According to DFT-PBEsol, the point defect Pb_{V} in vanadium aluminium carbide MAX phase in #194 (Pb doping level: 6.25%) has an a of 2.897 Å, a lattice constant c of 13.36 Å, a doped-site bond distance d_avg, averaged over the 3 nearest neighbours of 2.451 Å and a ΔV/V (per-atom volumes) of 3.879 %.
According to DFT-r2SCAN, ordered Mg0.5Zn0.5O in #21 has an a of 4.527 Å, a lattice constant b of 13.74 Å and a lattice constant c of 4.554 Å.
According to DFT-r2SCAN, the point defect Y_{Sc} in LaScB2O6 in #148 (1 out of 4) has an a of 5.001 Å, a lattice constant c of 16.74 Å, a doped-site bond distance d_avg, averaged over the 6 nearest neighbours of 2.235 Å and a ΔV/V (per-atom volumes) of 2.268 %.
At the DFT-r2SCAN level, Pb substituting for Na in NaLaNiWO6 in P21/m (1 in 4) shows an a of 5.557 Å, a lattice constant b of 5.520 Å, a lattice constant c of 7.859 Å, a doped-site bond distance d_avg, averaged over the 7 nearest neighbours of 2.634 Å and a ΔV/V (per-atom volumes) of 1.795 %.
According to DFT-r2SCAN, the point defect Hg_{Zn} (next to 7 Cu, 1 Pt and 6 Zn) in PtCu2Zn3 in #164 (1 out of 18) has an a of 4.238 Å, a lattice constant c of 10.34 Å, a doped-site bond distance d_avg, averaged over the 14 nearest neighbours of 2.809 Å and a ΔV/V (per-atom volumes) of 1.581 %.
At the DFT-r2SCAN level, VRuAg2 in #129 shows an a of 2.945 Å and a lattice constant c of 14.25 Å.
According to DFT-HSE06, InSb2Se in P-1 has an a of 4.120 Å, a lattice constant b of 7.481 Å, a lattice constant c of 9.314 Å, a D_calc of 5.200 g/cc, a mean nearest-neighbour distance of 2.747 Å and a shortest interatomic contact of 2.669 Å.
At the DFT-r2SCAN level, the point defect Fe_{Ni} (site 2 of 7) in PdNi7Ge4 in #6 (1 out of 14) shows an a of 5.152 Å, a lattice constant b of 3.794 Å, a lattice constant c of 7.371 Å, a doped-site bond distance d_avg, averaged over the 13 nearest neighbours of 2.589 Å and a ΔV/V (per-atom volumes) of -0.198 %.
At the DFT-r2SCAN level, Li2ScMnSe4 in #10 shows an a of 6.535 Å, a lattice constant b of 3.808 Å and a lattice constant c of 6.726 Å.
According to DFT-r2SCAN, the point defect Cd_{Al} (3-fold site) in YAl3C3 in #194 (1 out of 24) has an a of 3.442 Å, a lattice constant c of 17.27 Å, a doped-site bond distance d_avg, averaged over the 3 nearest neighbours of 2.152 Å and a ΔV/V (per-atom volumes) of 1.423 %.
According to DFT-r2SCAN, the point defect Co_{Rh} in Rh2ZnGe in #123 (1 out of 16) has an a of 2.997 Å, a lattice constant c of 5.997 Å, a doped-site bond distance d_avg, averaged over the 14 nearest neighbours of 2.741 Å and a ΔV/V (per-atom volumes) of -0.811 %.
At the DFT-PBEsol level, PbFCl-type NdSeF shows an a of 3.992 Å and a lattice constant c of 7.029 Å. In the lab, it shows a = 4.02 Å (powder XRD).
According to DFT-r2SCAN, NiAs-type aluminium phosphide in #194 has an a of 3.594 Å and a lattice constant c of 5.698 Å.
According to DFT-r2SCAN, the point defect Hf_{Al} in CsCl-type ruthenium monoaluminide (1 out of 16) has an a of 3.001 Å, a doped-site bond distance d_avg, averaged over the 8 nearest neighbours of 2.663 Å and a ΔV/V (per-atom volumes) of 1.832 %.
At the r²SCAN+D3(BJ) level, Nb2Pt2S7Br in #156 (pair arrangement: intermediate) shows an a of 7.010 Å, a lattice constant c of 11.13 Å and a d_min(Br–Br) of 4.872 Å.
According to DFT-r2SCAN, copper germanium selenide (Cu2GeSe3) in #157 has an a of 6.831 Å and a lattice constant c of 6.476 Å.